Calculations on MgBeSe₂ (magnesium beryllium selenide) in Cm, monoclinic with HISS yield a theoretical direct band gap of 4.320 eV and a hole conductivity effective mass (directional harmonic mean) of 0.492 m₀.
With LDA, we obtain for the (100) face of Ta-Pd compound TaPd₃ in P2₁/m, monoclinic (9.5 Å thick film) a vacuum work function of 4.97 eV.
Measurements on FeB (Pnma) find a formation enthalpy of -71.2 kJ/mol (orthorhombic). With PET-OMat-S (machine-learned potential), we obtain for beta-FeB a ΔHf of -0.37 eV per atom.
Calculations on PtPd3Au2 in P4/mmm with GGA-PBEsol yield a bulk modulus B of 207 GPa.
With vdW-DF-cx, we obtain for the (0001) face of Sn₂Se₃ (tin selenide) in R3̄c, rhombohedral (13.0 Å thick film) an EA of 4.51 eV.
With r²SCAN, we obtain for a (0001) slab of AcAt₃ (t ≈ 12 Å, outermost At atoms replaced with I) an EA of 2.97 eV.
With HSE06, we obtain for the (101) surface of Rb2PoCl6 in I4/m (6.0 Å film) a theoretical direct band gap of 4.675 eV.
With AM05, we obtain for Sc₇Ga₅Ge₆O₃₀ in P1, triclinic (remark: doubtful: it includes the strain energy of another functional's geometry) a mixing enthalpy with respect to C2/c Sc₂GeO₅ and C2/c Ga₂GeO₅ of 23.63 meV atom⁻¹.
With HSE06, we obtain for the (010) face of SrNiF₄ (strontium nickel fluoride) in Cmc2₁, orthorhombic (7.2 Å thick film) (remark: not the ground state) a ⟨dNN⟩ of 2.062 Å, a height difference between the highest and lowest nuclei in the film of 5.784 Å and a minimum distance between any two atoms of 1.954 Å.
Calculations on the (10-10) surface of SrSn2Se3 in P-3m1 (14.8 Å film) with HSE06 yield an E_vac − E_VBM of 4.92 eV.
Calculations on FeCo₅Ge₃ (iron cobalt germanide) in P6₃/mcm, hexagonal with r²SCAN yield an average DOS within approximately ±0.4 eV of the Fermi level of 0.758 states/eV per atom, a spin polarisation in the vicinity of the Fermi level of -54.32 % and a largest single-site spin moment (m_max) of 2.867 μB.
Calculations on a neutral Te vacancy (site 1 of 3) in MgSn₄Te₅ (magnesium tin telluride) in C2/m, monoclinic (30-atom supercell, referenced to the pure elements) with r²SCAN yield a formation energy E_f of 2.19 eV.
Calculations on the (110) face of V-Co-Al compound VCo₄Al₅ in P4/mmm, tetragonal (4.0 Å thick film) with r²SCAN yield a surface energy γ of 2.38 J/m2.
With GAM, we obtain for Pb₄Hf₃TiO₁₂ (lead hafnium titanium oxide) in Pm, monoclinic a mean electronic dielectric constant ε∞ of 5.759 and a polarization-averaged long-wavelength refractive index of 2.400.
With r²SCAN, we obtain for a Cr dopant on a Fe site in MnFe₃Si₄ (manganese iron silicide) in R3, rhombohedral (site fraction 1/12) an average DOS within approximately ±0.4 eV of the Fermi level of 0.522 states/eV per atom, a spin polarisation in the vicinity of the Fermi level of -47.83 %, a net spin magnetisation per cell of 22.41 μB and a largest single-site spin moment (m_max) of 2.407 μB.
With GGA-PBEsol, we obtain for the Co-Pd compound Co₃Pd in P6̄m2, hexagonal a V/N of 11.6 Å^3/atom.
Calculations on a sheet of W2S3Te in C2/m (2 layers) with rVV10 yield an energy of cleavage of 0.50 J/m2.
Calculations on Ta substituting for Y (14-fold site) in Y6NiIn2 in P-62m (1 in 18) with BLYP yield an average DOS within approximately ±0.4 eV of the Fermi level of 1.281 states/eV per atom.
Calculations on the (100) face of CaLa₂ThN₄ (calcium lanthanum thorium nitride) in I4/mmm, tetragonal (5.1 Å thick film) with HSE06 yield a theoretical direct band gap of 1.716 eV.
With r²SCAN, we obtain for a Fe dopant on a Ni site in L12 MnNi₃ (site fraction 1/24) an average DOS within approximately ±0.4 eV of the Fermi level of 0.628 states/eV per atom, a spin polarisation in the vicinity of the Fermi level of -27.41 %, a net spin magnetisation per cell of 46.89 μB and a largest single-site spin moment (m_max) of 3.629 μB.
Calculations on Nb₃Te (niobium telluride) in Pm3̄n, cubic with GGA-PBEsol yield a bulk modulus B of 183 GPa.
Experimentally, Sb (R-3m) has a bulk modulus of 40.4 GPa (trigonal, single crystal, 295 K, Reuss value from single-crystal elastic constants). With r²SCAN, we obtain for A7 Sb a bulk modulus B of 32 GPa.
Calculations on Hg₂Zn₃Se₃STe in Pm, monoclinic with PET-OMAD-S (machine-learned potential) yield a transverse elastic wave velocity in the polycrystal of 1.730 km s⁻¹ and a θD from elastic constants of 197.1 K.
With GGA-PBEsol, we obtain for a neutral C vacancy in Al₂C (aluminum carbide) in P6₃/mmc, hexagonal (54-atom supercell, C-rich conditions) a formation energy E_f of 1.81 eV.
In the lab, MnFe2Ge (alloy, P63/mmc) shows a saturation moment per atom of 1.275 μB (10 K, SQUID magnetometry up to 5 T). Calculations on MnFe₂Ge (manganese iron germanide) in F4̄3m, cubic with PBEsol+SOC yield a magnetic moment of 0.78 μB per atom.
Calculations on a Pb dopant on a Ga site in La-Ga compound LaGa₂ in Fd3̄m, cubic (with 6.25% lead) with AM05 yield an average DOS within approximately ±0.4 eV of the Fermi level of 0.619 states/eV per atom.
Calculations on TiCl3 in C2/c with r²SCAN+D3(BJ)-ATM yield a largest single-site spin moment (m_max) of 0.826 μB.
With r²SCAN, we obtain for Sr5N2Se2 in C2/m a Se–neighbour distance averaged over the 7 closest atoms of 3.163 Å.
Calculations on the (110) surface of VMn2As in Fm-3m (8.0 Å film) with PBEsol+DMFT yield a largest long-lived d-shell local moment in the paramagnetic state of 1.131 μB, a max. instantaneous d moment of 2.272 μB and an effective mass enhancement of 1.907.
With LDA, we obtain for a (100)-oriented Zn₂GaNO₂ surface in Cmc2₁, orthorhombic (14.4 Å thick film) (remark: doubtful: it includes the strain energy of another functional's geometry) a surface energy γ of 1.00 J/m2.
Calculations on a (100)-oriented AuAg₂SiSe₄ surface in I4̄2m, tetragonal (11.5 Å thick film) with GGA-PBEsol yield a surface energy γ of 0.33 J/m2.
Calculations on the Sc-Rh compound Sc₃Rh in Pnma, orthorhombic with r²SCAN+D3(BJ) yield an average DOS within approximately ±0.4 eV of the Fermi level of 0.900 states/eV per atom.